Calculated properties

compound  symmetry  system  functional  remark  result  experimental value
Ga2CdAu2La  P-3m1, No. 164  uniaxial [0001] strain of +3%  DFT-r2SCAN  -  calculated band gap 0.0 eV  -
Pd12VTi2  I4/m, No. 87  -  SevenNet-0 (machine-learned potential)  -  energy of formation -0.5 eV/atom  -
Ti2SiPTe2  P-4m2, No. 115  -  DFT (LDA)  -  density of states within about 0.2 eV of the Fermi level 0.351 states/eV per atom  -
Ti2ZnN  P63/mmc  +1% biaxial strain in the (0001) plane  DFT-r2SCAN  -  lattice constant a 3.039 Å; lattice constant c 13.25 Å; density 5.489 g/cm³; mean distance to the nearest neighbour 2.263 Å; shortest distance from N to its first shell of neighbours 2.081 Å; longest distance from N to its first shell of neighbours 2.081 Å  -
Rh2NpGe2  I4/mmm, No. 139  ε_biax = +1.5% in the (110) plane  CHGNet 0.3.0 (machine-learned potential)  -  volume 18 Å³/atom  -
BaNa2SiSe4  I-42m, No. 121  -  DFT-r2SCAN  -  mean electron mass 0.45 m_e  -
CoPt12Li3  P4/mmm  -  PBEsol+DMFT  -  largest lasting moment of a d shell in the paramagnet 1.636 μB; largest instantaneous moment of a d shell 1.916 μB; mass enhancement of the quasiparticles 1.891  -
MoLiPO  Pmma, No. 51  ε_biax = +1.2% in the (100) plane  PET-MAD-S 1.6 (machine-learned potential)  -  volume 15 Å³/atom  -
Pb7SSe5Te  R3m, No. 160  uniaxial [0001] strain of +3%  DFT-PBEsol  -  volume 29 Å³/atom  -
AlNi4Y2Si3  P-4m2, No. 115  ε_biax = -0.8% in the (001) plane  PBEsol+DMFT  -  largest lasting moment of a d shell in the paramagnet 0.093 μB; largest instantaneous moment of a d shell 1.002 μB; mass enhancement of the quasiparticles 1.146  -
Ti2ZnO4  Fd-3m, No. 227  ε_biax = +1% in the (111) plane  DFT-PBEsol  -  density of states within about 0.4 eV of the Fermi level 0.558 states/eV per atom; energy relative to the unstrained cell 1.389 meV/atom; mean in-plane stress, positive in tension 2.323 GPa  -
potassium pentasulfide  C2/m, No. 12  -  MACE-MPA-0 (machine-learned potential)  without LO-TO splitting  top optical phonon 493 cm-1  -
titanium dioxide  Cmc21, No. 36  -  DFT-HSE06  -  calculated smallest direct gap 4.991 eV  TiO2 (anatase, I41/amd): smallest direct gap 3.98 eV (experiment quoted from earlier work)
PbZr4SiN2  P2/m, No. 10  -  DFT-HSE06  -  calculated band gap 0.0 eV  -
MnNb5  P4/mmm, No. 123  -  DFT (LDA)  -  density of states within about 0.2 eV of the Fermi level 0.959 states/eV per atom  -
thortveitite-type scandium pyrogermanate  C2/m, No. 12  at p = 12 GPa  BEEF-vdW  -  median energy of the optical transitions 8.738 eV  -
V2Sc  P6/mmm, No. 191  ε_biax = +2% in the (0001) plane  DFT-r2SCAN  -  volume 17 Å³/atom  -
Al3Cu2CoTaScLi  Pm, No. 6  ε_biax = -1.6% in the (001) plane  DFT-HSE06  -  density of states within about 0.2 eV of the Fermi level 0.457 states/eV per atom; energy relative to the unstrained cell 3.544 meV/atom; mean in-plane stress, positive in tension -2.627 GPa  -
Sb2SO6  Ccce, No. 68  in the unit cell of Sb2SeO6  DFT-PBEsol  doubtful  mean electron mass 0.72 m_e  -
C14H24N2NiO15P4  C2/c, No. 15  ε_biax = +2% in the (001) plane  r2SCAN+rVV10  -  calculated band gap 2.9 eV  -
Rh8Ge  I4/mmm, No. 139  ε_biax = +1.5% in the (110) plane  DFT-PBEsol  -  calculated band gap 0.0 eV  -
molybdenum diselenide  R-3m, No. 166  -  DFT (LDA)  -  energy of formation -0.5 eV/atom  MoSe2 (P63/mmc): formation enthalpy -234.4 kJ/mol (298 K, fluorine combustion calorimetry)
Zn6SSe4Te  P3m1, No. 156  -  HSE06@PBE  -  calculated smallest direct gap 1.287 eV  -
Rh4SrP3  P4/mmm, No. 123  -  PBEsol+DMFT  -  largest lasting moment of a d shell in the paramagnet 0.041 μB; largest instantaneous moment of a d shell 1.198 μB; mass enhancement of the quasiparticles 1.059  -